Simulation summary

CuCd2GaS4 in Cm by Boltzmann equation in r2SCAN => ratio of coherence conductivity κ_c to total lattice thermal conductivity κ_L at 300 K (BTE with the r2SCAN functional) 4.90 %, κ_L,max/κ_L,min at 300 K (r2SCAN, BTE) 1.64, lattice thermal conductivity along the least conductive direction at 300 K (BTE, r2SCAN) 1.88 W/m-K, mean relative phonon linewidth at 300 K (BTE, r2SCAN) 4.22 %, directionally averaged lattice thermal conductivity κ_L at 300 K from the r2SCAN phonon BTE 2.48 W/m-K, r2SCAN orientationally averaged lattice thermal conductivity κ_lat for 20 nm grains at 300 K 0.98 W/m-K
Nd2PdPtO5 in P42/m by Boltzmann equation in r2SCAN => ratio of coherence conductivity κ_c to total lattice thermal conductivity κ_L at 300 K (BTE with the r2SCAN functional) 6.13 %, κ_L,max/κ_L,min at 300 K (r2SCAN, BTE) 1.54, lowest directional κ_L at 300 K (r2SCAN) 5.40 W/m-K, mean relative phonon linewidth at 300 K (BTE, r2SCAN) 1.06 %, directionally averaged lattice thermal conductivity κ_L at 300 K from the r2SCAN phonon BTE 6.33 W/m-K
FeAlN2 in Pna21 by Boltzmann equation in r2SCAN => ratio of coherence conductivity κ_c to total lattice thermal conductivity κ_L at 300 K (BTE with the r2SCAN functional) 0.18 %, mean relative phonon linewidth at 300 K (BTE, r2SCAN) 0.36 %
orthorhombic BeSiN2 in Pna21 by Boltzmann equation in r2SCAN => ratio of coherence conductivity κ_c to total lattice thermal conductivity κ_L at 300 K (BTE with the r2SCAN functional) 0.16 %, κ_L,max/κ_L,min at 300 K (r2SCAN, BTE) 1.04, lattice thermal conductivity along the least conductive direction at 300 K (BTE, r2SCAN) 140.83 W/m-K, mean relative phonon linewidth at 300 K (BTE, r2SCAN) 0.16 %, orientationally averaged κ_lat at 300 K from r2SCAN 144.46 W/m-K
Mg3Bi2 in P42/nmc by Boltzmann equation in r2SCAN => ratio of coherence conductivity κ_c to total lattice thermal conductivity κ_L at 300 K (BTE with the r2SCAN functional) 10.21 %, κ_L,max/κ_L,min at 300 K (r2SCAN, BTE) 1.48, lattice thermal conductivity along the least conductive direction at 300 K (BTE, r2SCAN) 1.15 W/m-K, mean relative phonon linewidth at 300 K (BTE, r2SCAN) 2.16 %, directionally averaged lattice thermal conductivity κ_L at 300 K from the r2SCAN phonon BTE 1.52 W/m-K; vs experimental value: Mg3Bi2 (P-3m1): thermal conductivity 2.36 W/(m K) (in the basal plane, 300 K, less the electrons' part, PPMS thermal transport)
RhGeTe in Pbca by Boltzmann equation in r2SCAN => ratio of coherence conductivity κ_c to total lattice thermal conductivity κ_L at 300 K (BTE with the r2SCAN functional) 1.19 %, κ_L,max/κ_L,min at 300 K (r2SCAN, BTE) 1.51, lattice thermal conductivity along the least conductive direction at 300 K (BTE, r2SCAN) 9.19 W/m-K, mean relative phonon linewidth at 300 K (BTE, r2SCAN) 0.31 %, directionally averaged lattice thermal conductivity κ_L at 300 K from the r2SCAN phonon BTE 11.54 W/m-K
triclinic WO3 in P-1 by Boltzmann equation in r2SCAN => ratio of coherence conductivity κ_c to total lattice thermal conductivity κ_L at 300 K (BTE with the r2SCAN functional) 11.52 %, κ_L,max/κ_L,min at 300 K (r2SCAN, BTE) 1.61, lattice thermal conductivity along the least conductive direction at 300 K (BTE, r2SCAN) 5.43 W/m-K, mean relative phonon linewidth at 300 K (BTE, r2SCAN) 1.79 %, orientationally averaged κ_lat at 300 K from r2SCAN 6.9 W/m-K
Al2WSiON4 in P3m1 by Boltzmann equation in r2SCAN+rVV10 => ratio of coherence conductivity κ_c to total lattice thermal conductivity κ_L at 300 K (BTE with the r2SCAN functional) 0.27 %, κ_L,max/κ_L,min (r2SCAN+vdW, 300 K) 18.3, lattice thermal conductivity along the least conductive direction at 300 K (BTE, r2SCAN) 3.93 W/m-K, r2SCAN+vdW average phonon linewidth-to-frequency ratio at 300 K 0.5 %, directionally averaged lattice thermal conductivity κ_L at 300 K from the r2SCAN phonon BTE 49.31 W/m-K
CuFeSe2 in I-42d by Boltzmann equation in r2SCAN => ratio of coherence conductivity κ_c to total lattice thermal conductivity κ_L at 300 K (BTE with the r2SCAN functional) 1.00 %, mean phonon Γ/ω (r2SCAN, 300 K) 1.9 %
Ga3VO7 in R3m by Boltzmann equation in r2SCAN => ratio of coherence conductivity κ_c to total lattice thermal conductivity κ_L at 300 K (BTE with the r2SCAN functional) 11.28 %, κ_L,max/κ_L,min (r2SCAN, 300 K) 1.1, lowest directional κ_L at 300 K (r2SCAN) 3.92 W/m-K, mean phonon Γ/ω (r2SCAN, 300 K) 3.9 %, directionally averaged lattice thermal conductivity κ_L at 300 K from the r2SCAN phonon BTE 4.14 W/m-K
Cu2ZnSiTeS3 in Cm by Boltzmann equation in r2SCAN => ratio of coherence conductivity κ_c to total lattice thermal conductivity κ_L at 300 K (BTE with the r2SCAN functional) 1.70 %, κ_L,max/κ_L,min at 300 K (r2SCAN, BTE) 1.27, lattice thermal conductivity along the least conductive direction at 300 K (BTE, r2SCAN) 5.11 W/m-K, mean relative phonon linewidth at 300 K (BTE, r2SCAN) 2.92 %, directionally averaged lattice thermal conductivity κ_L at 300 K from the r2SCAN phonon BTE 5.65 W/m-K
Zn2Sc2O5 in R3m by Boltzmann equation in r2SCAN => ratio of coherence conductivity κ_c to total lattice thermal conductivity κ_L at 300 K (BTE with the r2SCAN functional) 3.43 %, κ_L,max/κ_L,min at 300 K (r2SCAN, BTE) 1.45, lattice thermal conductivity along the least conductive direction at 300 K (BTE, r2SCAN) 8.13 W/m-K, mean relative phonon linewidth at 300 K (BTE, r2SCAN) 2.60 %, directionally averaged lattice thermal conductivity κ_L at 300 K from the r2SCAN phonon BTE 10.57 W/m-K
chalcopyrite CuGaTe2 in I-42d by Boltzmann equation in r2SCAN+rVV10 => ratio of coherence conductivity κ_c to total lattice thermal conductivity κ_L at 300 K (BTE with the r2SCAN functional) 1.21 %, κ_L,max/κ_L,min at 300 K (r2SCAN, BTE) 1.00, lattice thermal conductivity along the least conductive direction at 300 K (BTE, r2SCAN) 13.14 W/m-K, mean relative phonon linewidth at 300 K (BTE, r2SCAN) 1.00 %, directionally averaged lattice thermal conductivity κ_L at 300 K from the r2SCAN phonon BTE 13.15 W/m-K; vs experimental value: thermal conductivity 0.064 W/(cm K), or 6.4 W/(m K) (chalcopyrite)
ZnCo2Se4 in P3m1 by Boltzmann equation in r2SCAN+rVV10 => ratio of coherence conductivity κ_c to total lattice thermal conductivity κ_L at 300 K (BTE with the r2SCAN functional) 2.00 %, mean relative phonon linewidth at 300 K (BTE, r2SCAN) 1.70 %
MgZnTeSe in R3m by Boltzmann equation in r2SCAN+rVV10 => ratio of coherence conductivity κ_c to total lattice thermal conductivity κ_L at 300 K (BTE with the r2SCAN functional) 0.50 %, κ_L,max/κ_L,min at 300 K (r2SCAN, BTE) 1.37, lattice thermal conductivity along the least conductive direction at 300 K (BTE, r2SCAN) 11.01 W/m-K, mean relative phonon linewidth at 300 K (BTE, r2SCAN) 0.87 %, direction-averaged lattice thermal conductivity κ_L at 300 K from dispersion-corrected r2SCAN 13.7 W/m-K
Sc2Ti2O7 in C2/m by Boltzmann equation in r2SCAN => ratio of coherence conductivity κ_c to total lattice thermal conductivity κ_L at 300 K (BTE with the r2SCAN functional) 8.20 %, κ_L,max/κ_L,min at 300 K (r2SCAN, BTE) 1.18, lattice thermal conductivity along the least conductive direction at 300 K (BTE, r2SCAN) 6.42 W/m-K, mean relative phonon linewidth at 300 K (BTE, r2SCAN) 2.92 %, directionally averaged lattice thermal conductivity κ_L at 300 K from the r2SCAN phonon BTE 6.87 W/m-K, r2SCAN orientationally averaged lattice thermal conductivity κ_lat for 20 nm grains at 300 K 3.2 W/m-K
Ge3Si2O(PO4)6 in P-31c by Boltzmann equation in r2SCAN => ratio of coherence conductivity κ_c to total lattice thermal conductivity κ_L at 300 K (BTE with the r2SCAN functional) 33.28 %, mean relative phonon linewidth at 300 K (BTE, r2SCAN) 2.70 %, orientationally averaged κ_lat at 300 K from r2SCAN 2.47 W/m-K
Al3CrS6 in R3 by Boltzmann equation in r2SCAN => ratio of coherence conductivity κ_c to total lattice thermal conductivity κ_L at 300 K (BTE with the r2SCAN functional) 5.05 %, mean relative phonon linewidth at 300 K (BTE, r2SCAN) 1.39 %
rutile GeO2 by Boltzmann equation in r2SCAN => ratio of coherence conductivity κ_c to total lattice thermal conductivity κ_L at 300 K (BTE with the r2SCAN functional) 0.56 %, κ_L,max/κ_L,min at 300 K (r2SCAN, BTE) 1.60, lowest directional κ_L at 300 K (r2SCAN) 39.0 W/m-K, mean relative phonon linewidth at 300 K (BTE, r2SCAN) 0.86 %, directionally averaged lattice thermal conductivity κ_L at 300 K from the r2SCAN phonon BTE 46.76 W/m-K; vs experimental value: GeO2 (P42/mnm): thermal conductivity 52.9 W/(m K) (film, 1100 nm, along c, 300 K, time-domain thermoreflectance)
BaAu2SiSe4 in I222 by Boltzmann equation in r2SCAN+rVV10 => ratio of coherence conductivity κ_c to total lattice thermal conductivity κ_L at 300 K (BTE with the r2SCAN functional) 7.16 %, κ_L,max/κ_L,min at 300 K (r2SCAN, BTE) 3.20, lattice thermal conductivity along the least conductive direction at 300 K (BTE, r2SCAN) 0.51 W/m-K, mean relative phonon linewidth at 300 K (BTE, r2SCAN) 3.35 %, directionally averaged lattice thermal conductivity κ_L at 300 K from the r2SCAN phonon BTE 1.06 W/m-K, orientationally averaged lattice contribution to the thermal conductivity for a crystallite size of 20 nm at 300 K (vdW-corrected r2SCAN) 0.640 W/m-K
InGa3S4 in P63/mmc by Boltzmann equation in r2SCAN+rVV10 => ratio of coherence conductivity κ_c to total lattice thermal conductivity κ_L at 300 K (BTE with the r2SCAN functional) 1.00 %, κ_L,max/κ_L,min (r2SCAN+vdW, 300 K) 8.9, lowest directional κ_L at 300 K (r2SCAN+vdW) 1.65 W/m-K, r2SCAN+vdW average phonon linewidth-to-frequency ratio at 300 K 0.7 %, directionally averaged lattice thermal conductivity κ_L at 300 K from the r2SCAN phonon BTE 10.34 W/m-K
Li2AuTaTe4 in Pma2 by Boltzmann equation in r2SCAN => ratio of coherence conductivity κ_c to total lattice thermal conductivity κ_L at 300 K (BTE with the r2SCAN functional) 5.66 %, κ_L,max/κ_L,min at 300 K (r2SCAN, BTE) 1.39, lattice thermal conductivity along the least conductive direction at 300 K (BTE, r2SCAN) 0.81 W/m-K, mean phonon Γ/ω (r2SCAN, 300 K) 4.2 %, directionally averaged lattice thermal conductivity κ_L at 300 K from the r2SCAN phonon BTE 0.94 W/m-K
AuSbTe in P212121 by Boltzmann equation in r2SCAN+rVV10 => ratio of coherence conductivity κ_c to total lattice thermal conductivity κ_L at 300 K (BTE with the r2SCAN functional) 4.42 %, κ_L,max/κ_L,min at 300 K (r2SCAN, BTE) 6.51, lattice thermal conductivity along the least conductive direction at 300 K (BTE, r2SCAN) 0.36 W/m-K, mean relative phonon linewidth at 300 K (BTE, r2SCAN) 2.13 %, directionally averaged lattice thermal conductivity κ_L at 300 K from the r2SCAN phonon BTE 1.53 W/m-K
YZr2Co2NiSb3 in P3m1 by Boltzmann equation in r2SCAN => ratio of coherence conductivity κ_c to total lattice thermal conductivity κ_L at 300 K (BTE with the r2SCAN functional) 4.56 %, κ_L,max/κ_L,min at 300 K (r2SCAN, BTE) 1.30, lattice thermal conductivity along the least conductive direction at 300 K (BTE, r2SCAN) 8.38 W/m-K, mean relative phonon linewidth at 300 K (BTE, r2SCAN) 0.53 %, orientationally averaged κ_lat at 300 K from r2SCAN 10.1 W/m-K
Ag2HgSiTe4 in Pmn21 by Boltzmann equation in r2SCAN => ratio of coherence conductivity κ_c to total lattice thermal conductivity κ_L at 300 K (BTE with the r2SCAN functional) 18.89 %, κ_L,max/κ_L,min at 300 K (r2SCAN, BTE) 1.32, lattice thermal conductivity along the least conductive direction at 300 K (BTE, r2SCAN) 0.42 W/m-K, mean relative phonon linewidth at 300 K (BTE, r2SCAN) 7.07 %, directionally averaged lattice thermal conductivity κ_L at 300 K from the r2SCAN phonon BTE 0.50 W/m-K
ZnCoS2 in Pmc21 by Boltzmann equation in r2SCAN+rVV10 => ratio of coherence conductivity κ_c to total lattice thermal conductivity κ_L at 300 K (BTE with the r2SCAN functional) 0.34 %, mean relative phonon linewidth at 300 K (BTE, r2SCAN) 1.25 %
InGa2N3 in Cmc21 by Boltzmann equation in r2SCAN+rVV10 => ratio of coherence conductivity κ_c to total lattice thermal conductivity κ_L at 300 K (BTE with the r2SCAN functional) 0.18 %, κ_L,max/κ_L,min at 300 K (r2SCAN, BTE) 1.10, lattice thermal conductivity along the least conductive direction at 300 K (BTE, r2SCAN) 64.16 W/m-K, mean relative phonon linewidth at 300 K (BTE, r2SCAN) 0.25 %, direction-averaged lattice thermal conductivity κ_L at 300 K from dispersion-corrected r2SCAN 67.9 W/m-K
CuBe3AlO5 in P3m1 by Boltzmann equation in r2SCAN => ratio of coherence conductivity κ_c to total lattice thermal conductivity κ_L at 300 K (BTE with the r2SCAN functional) 0.20 %, κ_L,max/κ_L,min at 300 K (r2SCAN, BTE) 3.37, lattice thermal conductivity along the least conductive direction at 300 K (BTE, r2SCAN) 34.32 W/m-K, mean relative phonon linewidth at 300 K (BTE, r2SCAN) 0.40 %, directionally averaged lattice thermal conductivity κ_L at 300 K from the r2SCAN phonon BTE 88.54 W/m-K
PbFCl-type ZrOS by Boltzmann equation in r2SCAN => ratio of coherence conductivity κ_c to total lattice thermal conductivity κ_L at 300 K (BTE with the r2SCAN functional) 1.38 %, κ_L,max/κ_L,min at 300 K (r2SCAN, BTE) 1.82, lattice thermal conductivity along the least conductive direction at 300 K (BTE, r2SCAN) 10.46 W/m-K, mean phonon Γ/ω (r2SCAN, 300 K) 0.9 %, orientationally averaged κ_lat at 300 K from r2SCAN 16.17 W/m-K
BeGeN2 in Pna21 by Boltzmann equation in r2SCAN => ratio of coherence conductivity κ_c to total lattice thermal conductivity κ_L at 300 K (BTE with the r2SCAN functional) 0.22 %, κ_L,max/κ_L,min at 300 K (r2SCAN, BTE) 1.06, lattice thermal conductivity along the least conductive direction at 300 K (BTE, r2SCAN) 65.23 W/m-K, mean relative phonon linewidth at 300 K (BTE, r2SCAN) 0.24 %, directionally averaged lattice thermal conductivity κ_L at 300 K from the r2SCAN phonon BTE 67.24 W/m-K
Cu2Mg2Hg3CdGa2Te10 in C2 by Boltzmann equation in r2SCAN+rVV10 => ratio of coherence conductivity κ_c to total lattice thermal conductivity κ_L at 300 K (BTE with the r2SCAN functional) 10.83 %, κ_L,max/κ_L,min at 300 K (r2SCAN, BTE) 1.97, lattice thermal conductivity along the least conductive direction at 300 K (BTE, r2SCAN) 0.64 W/m-K, r2SCAN+vdW average phonon linewidth-to-frequency ratio at 300 K 3.0 %, directionally averaged lattice thermal conductivity κ_L at 300 K from the r2SCAN phonon BTE 1.03 W/m-K
GaAl3N4 in Cm by Boltzmann equation in r2SCAN => ratio of coherence conductivity κ_c to total lattice thermal conductivity κ_L at 300 K (BTE with the r2SCAN functional) 0.07 %, κ_L,max/κ_L,min at 300 K (r2SCAN, BTE) 1.41, lattice thermal conductivity along the least conductive direction at 300 K (BTE, r2SCAN) 122.75 W/m-K, mean relative phonon linewidth at 300 K (BTE, r2SCAN) 0.26 %, orientationally averaged κ_lat at 300 K from r2SCAN 145.5 W/m-K